First-principles data

Formula, Space group, System, Theory, Remark, Highest Γ-point phonon frequency [cm-1], experiment
cubic lead hafnate, Pm-3m, -, r2SCAN meta-GGA, without LO-TO splitting, 569, -
anatase (titanium dioxide), -, -, DFT (PBEsol), without LO-TO splitting, 621, "highest zone-centre phonon = 639 cm⁻¹ (anatase, powder, Raman)"
hexagonal InScO3, P6_3/mmc, -, DFT (PBE), without LO-TO splitting, 612, -
monoclinic Pb3Si2C3, Pm, -, PET-MAD-S 1.6 (machine-learned potential), without LO-TO splitting, 1830, -
rhombohedral ScZnAlO4, R3m, -2% biaxial strain in the (0001) plane, DFT (PBEsol), without LO-TO splitting, 689, -
hexagonal ordered ScIn0.5Al0.5O3, P-6m2, -, SevenNet-0 (machine-learned potential), without LO-TO splitting, 776, -
tetragonal TiCoAgAl, P4mm, -, DFT (PBEsol), without LO-TO splitting, 317, -
B2 MgSc, -, +1% uniaxial strain along [110], DFT-LDA, without LO-TO splitting, 279, -
trigonal niobium disulfide, P-3m1, -, PBE+D3(BJ), without LO-TO splitting, 407, "NbS2 (3-layer polytype, R3m): highest zone-centre phonon = 450 cm⁻¹ (Raman spectroscopy)"
Mg2CdZnS4, I-42m, -1.2% biaxial strain in the (001) plane, DFT (PBE), without LO-TO splitting, 340, -
wurtzite GaAs, P63mc, -, r2SCAN meta-GGA, without LO-TO splitting, 265, "GaAs (P63mc): highest zone-centre phonon = 267 cm⁻¹ (nanostructure, Raman scattering at room temperature)"
ZrNb3Mo2C3, P3m1, -, PET-OMat-S (machine-learned potential), without LO-TO splitting, 625, -
tetragonal KLaSn2O6, P4/mmm, -, DFT (PBE), without LO-TO splitting, 698, -
tetragonal LiLaTi2O6, I-42m, -, DFT (PBEsol), without LO-TO splitting, 823, -
half-Heusler YNiBi, F-43m, -, DFT (PBE), without LO-TO splitting, 174, -
trigonal YScAlN3, P3m1, -, PET-OMAD-S (machine-learned potential), without LO-TO splitting, 675, -
orthorhombic AuIn4, Ccce, -, MACE-MPA-0 (machine-learned potential), without LO-TO splitting, 126, -
NaCl-type scandium bismuthide, -, -0.5% uniaxial strain along [111], DFT (PBE), without LO-TO splitting, 182, -
Zn2SeTe, P3m1, -, Stillinger-Weber (force field), without LO-TO splitting, 314, -
orthorhombic TiSiCSn, Pmm2, -, PET-OMat-S (machine-learned potential), without LO-TO splitting, 797, -
rhombohedral Be2TiGeO6, R3, -, MACE-MPA-0 (machine-learned potential), without LO-TO splitting, 710, -
ZnLi, Pm-3m, -, PET-OMat-S (machine-learned potential), without LO-TO splitting, 335, -
trigonal Ga2AlAs3, P3m1, "+2.4% biaxial strain in the (0001) plane, other dimensions held", GFN1-xTB (tight binding), without LO-TO splitting, 312, -
CuPt-ordered Ga0.5Al0.5As, -, -2.25% uniaxial strain along [0001], DFT-LDA, without LO-TO splitting, 375, -